Simulation summary

Within r2SCAN, Ba2SmMgN3 (barium samarium magnesium nitride) (P212121) (remark: 4f moments left out) is found to have a magnetization M of 0.00 μ_B/atom. CrNbS2 (chromium niobium sulfide) (Pc) was studied in r2SCAN+rVV10, where its magnetization M equals 0.00 μ_B/atom. Fe9Co3Pt4 (Pm-3m) was studied in r2SCAN, where its magnetization M equals 2.23 μ_B/atom. intermetallic ScNbFe3Co (R3m) was studied in revTPSS (remark: the magnetic order is undecided), where its magnetization M equals 0.00 μ_B/atom. Co2GaTaS6 (cobalt gallium tantalum sulfide) (I-4m2) was studied in r2SCAN+rVV10 (remark: the magnetic order is undecided), where its magnetization M equals 0.04 μ_B/atom. Within r2SCAN+U, NiAlTaO6 (nickel aluminum tantalum oxide) (P42nm) is found to have a magnetization M of 0.00 μ_B/atom. Co2GeS4 (I-4) was studied in r2SCAN, where its magnetization M equals 0.00 μ_B/atom. Within r2SCAN+rVV10, Y2PtSe4 (yttrium platinum selenide) (P-1) is found to have a magnetization M of 0.00 μ_B/atom. lanthanum orthoferrite (LaFeO3) (Cmcm) was studied in r2SCAN, where its magnetization M equals 0.33 μ_B/atom. Experiment gives LaFeO3 (orthorhombic perovskite, Pnma) a saturation moment per atom of 0.0088 μB (single crystal, in a saturating field, weak ferromagnetic moment of canted antiferromagnet). n = 2 Ruddlesden–Popper Sr3Ti2O7 was studied in r2SCAN, where its magnetization M equals 0.00 μ_B/atom. Within r2SCAN, Ba4SnC3 (barium tin carbide) (P21/m) is found to have a magnetization M of 0.00 μ_B/atom. Within r2SCAN, NiTi7N8 (nickel titanium nitride) (P21/m) (remark: the magnetic order is undecided) is found to have a magnetization M of 0.05 μ_B/atom. Within r2SCAN+rVV10, LaYNiS5 (lanthanum yttrium nickel sulfide) (Pmc21) is found to have a magnetization M of 0.00 μ_B/atom. Within r2SCAN, Cs10Ge4MoS16 (Cm) is found to have a magnetization M of 0.00 μ_B/atom. calcium metavanadate (CaV2O6) (Cmce) was studied in r2SCAN+rVV10, where its magnetization M equals 0.00 μ_B/atom. Within r2SCAN, YIn3O6 (yttrium indium oxide) (P21/c) is found to have a magnetization M of 0.00 μ_B/atom. Within r2SCAN, BaMnRuH6 (Cc) is found to have a magnetization M of 0.00 μ_B/atom. HgNb2O6 (mercury niobium oxide) (Pbcn) was studied in r2SCAN+rVV10, where its magnetization M equals 0.00 μ_B/atom. La2FeRhTe6 (lanthanum iron rhodium telluride) (P21/c) was studied in r2SCAN+rVV10, where its magnetization M equals 0.33 μ_B/atom. Within r2SCAN, NaSr2TcO6 (P21/c) is found to have a magnetization M of 0.00 μ_B/atom. ZrNbO4 (zirconium niobium oxide) (C2/c) was studied in r2SCAN, where its magnetization M equals 0.00 μ_B/atom. Within r2SCAN, CoAlB4 (cobalt aluminum boride) (Cmmm) (remark: the magnetic order is undecided) is found to have a magnetization M of 0.00 μ_B/atom. Within r2SCAN, NiPt (P63/mmc) is found to have a magnetization M of 0.57 μ_B/atom. Measurements on Ni0.5Pt0.5 (alloy, Fm-3m) find a saturation moment per atom of 0.22 μB (average moment per atom). Within r2SCAN+rVV10, scandium(III) telluride (Sc2Te3) (C2/m) is found to have a magnetization M of 0.00 μ_B/atom.